beta-Mn2V2O7 in C2/m, +3% uniaxial strain along [100]; r2SCAN; unit cell dimension a 6.581 angstrom; unit-cell edge length b 8.645 angstrom; cell parameter along the c axis 4.977 angstrom; D_calc 3.894 g/cm³; average nearest-neighbor distance 1.790 angstrom; min. Mn–1NN distance 2.068 angstrom [lab value: Mn2V2O7 (beta, monoclinic, C2/m): a = 6.713, b = 8.725, c = 4.969 Å (diffraction, on the paper's own axes); unstrained Mn2V2O7 (thortveitite type, C2/m): density = 3.79 g/cm³ (pycnometry)]
CsCl-type TiRu, at 1.5 GPa; PBE; unit cell dimension a 3.074 angstrom; D_calc 8.518 g/cm³; average nearest-neighbor distance 2.662 angstrom; min. Ru–1NN distance 2.662 angstrom; maximum first-shell bond length around ruthenium 2.662 angstrom; volume change -0.685 % [lab value: TiRu (Pm-3m) at ambient pressure: a = 3.06 Å]